First-principles data

With GGA-PBEsol, we obtain for Nb2Ru3Sn2 in R3m (remark: without LO-TO splitting) a highest phonon wavenumber at q = 0 (without LO–TO splitting) of 237 cm^-1.
With GGA-PBEsol, we obtain for MgCd2HgSe4 in #121 (+1.2% biaxial strain parallel to (001)) (remark: without LO-TO splitting) a highest phonon wavenumber at q = 0 (without LO–TO splitting) of 272 cm^-1.
Calculations on BaBi2O4 in C2/m (-1.2% biaxial strain in the (100) plane) with PET-OMAD-S+D3(BJ) (machine-learned potential) (remark: without LO-TO splitting) yield a highest phonon wavenumber at q = 0 (without LO–TO splitting) of 629 cm^-1.
Calculations on Mg2Al2Se5 in #164 with HSE06+D3 (remark: without LO-TO splitting) yield a highest phonon wavenumber at q = 0 (without LO–TO splitting) of 486 cm^-1.
With MACE-MPA-0 (machine-learned potential), we obtain for CuHg2AlTe4 in #8 (remark: without LO-TO splitting) a highest phonon wavenumber at q = 0 (without LO–TO splitting) of 269 cm^-1.
With GGA-PBEsol, we obtain for In2S in Cmcm (-4.5% biaxial strain in the (001) plane, other dimensions held) (remark: without LO-TO splitting) a highest phonon wavenumber at q = 0 (without LO–TO splitting) of 224 cm^-1.
Calculations on Pb2Ge3C in #8 (constrained to the Sn2Ge3C lattice) with GGA-PBEsol (remark: without LO-TO splitting) yield a highest phonon wavenumber at q = 0 (without LO–TO splitting) of 652 cm^-1.
Calculations on HfSi4C5 in #156 with GGA-PBEsol (remark: without LO-TO splitting) yield a highest phonon wavenumber at q = 0 (without LO–TO splitting) of 887 cm^-1.
Calculations on Ca4NBiTe in #63 with GGA-PBEsol (remark: without LO-TO splitting) yield a highest phonon wavenumber at q = 0 (without LO–TO splitting) of 444 cm^-1.
With GGA-PBEsol, we obtain for MnAg2 in #129 (constrained to the TiAg2 lattice) (remark: without LO-TO splitting) a highest phonon wavenumber at q = 0 (without LO–TO splitting) of 232 cm^-1.
With GGA-PBEsol, we obtain for ilmenite-type zinc metagermanate (remark: without LO-TO splitting) a highest phonon wavenumber at q = 0 (without LO–TO splitting) of 676 cm^-1.
Calculations on α-AgGaO2 in R-3m with PET-OMAD-S+D3(BJ) (machine-learned potential) (remark: without LO-TO splitting) yield a highest phonon wavenumber at q = 0 (without LO–TO splitting) of 659 cm^-1. In the lab, it shows a highest zone-centre phonon of 674 cm⁻¹ (3-layer polytype, powder, Raman).